When Ag2Nb(S2)(P2S6) (space group Pnma) (r2SCAN-optimized structure) is calculated with mBJ, the calculated E_gap is 2.1 eV.
When orthorhombic potassium tetrathioantimonate is calculated with HSEsol (remark: the highest polar mode's), the ω_TO(Γ) is 390 cm-1.
When ErPdSb (space group F-43m) is calculated with vdW-DF-cx, the aggregate shear modulus is 49.3 GPa, the Young's modulus of a randomly oriented polycrystal is 127 GPa, the ν (polycrystalline) is 0.293, the elastic stiffness c11 is 162 GPa, the elastic stiffness c12 is 73.1 GPa and the elastic stiffness c13 is 73.1 GPa. Experiment gives it a Young's modulus of 123 GPa (half-Heusler, polycrystal, spark plasma sintered, PEM).
When niobium hemicarbide (space group Pnma) is calculated with BEEF-vdW, the mean atomic volume is 14 Å³/atom.
When calcium subnitride (space group R-3m) is calculated with MS2, the aggregate shear modulus is 16.5 GPa, the Young's modulus of a randomly oriented polycrystal is 42.9 GPa, the ν (polycrystalline) is 0.304, the elastic stiffness c11 is 108 GPa, the elastic stiffness c12 is 29.0 GPa and the elastic stiffness c13 is 5.7 GPa.
We ran revPBE+D3 on B2 RhAl (space group Pm-3m) and found that its unit-cell parameter a is 2.951 Å. Experiment gives RhAl (Pm-3m) a = 2.981 Å (B2).
When RbCuZrSe3 (space group Cmcm) is calculated with rev-vdW-DF2, the unit-cell parameter a is 3.896 Å, the b lattice parameter is 15.102 Å and the lattice constant c is 10.185 Å. In the lab, RbCuZrSe3 (Cmcm) shows a = 3.895 Å (single crystal, 293 K, single-crystal X-ray diffraction, on the paper's own axes).
We ran r2SCANh on hexagonal close-packed technetium and found that its unit-cell parameter a is 2.726 Å and its lattice constant c is 4.363 Å. When Tc (P63/mmc) is measured, a = 2.738, c = 4.394 Å (hP2, 298 K).
We ran HSEsol on KSi2P3 (space group C2/c) and found that its formation energy per atom is -0.4 eV/atom.
We ran BLYP on CePt (space group Cmcm) and found that its unit-cell parameter a is 3.983 Å, its b lattice parameter is 11.525 Å and its lattice constant c is 4.456 Å. Experimentally, it has a = 3.884, b = 10.845, c = 4.516 Å (diffraction, on the paper's own axes).
We ran optB86b-vdW on B2 YIr and found that its unit-cell parameter a is 3.406 Å. Measurements on it find a = 3.4 Å.
When scheelite-type hafnium germanate is calculated with SCAN, the elastic stiffness c33 is 352 GPa, the elastic stiffness c44 is 85.0 GPa and the elastic stiffness c66 is 114 GPa.
We ran AM05 on Heusler Rh2CuSn and found that its unit-cell parameter a is 6.118 Å. Experimentally, it has a = 6.146 Å (diffraction).
When Cs2Hg6S7 (space group P42nm) is calculated with DFT (PBEsol), the mean atomic volume is 27 Å³/atom. Experimentally, Cs2Hg6S7 (P42nm) has a volume of 27.62 Å³/atom (215 K, diffraction).
We ran AM05 on perovskite NaOsO3 and found that its μ_spin(Os) is 0.57 μ_B. Experiment gives NaOsO3 (Pnma) an ordered moment of 1 μB (for Os, by neutrons and x-rays).
We ran revPBE+D3 on HgTe (space group F-43m) and found that its unit-cell parameter a is 6.515 Å. In the lab, it shows a = 6.46 Å (coloradoite, cubic).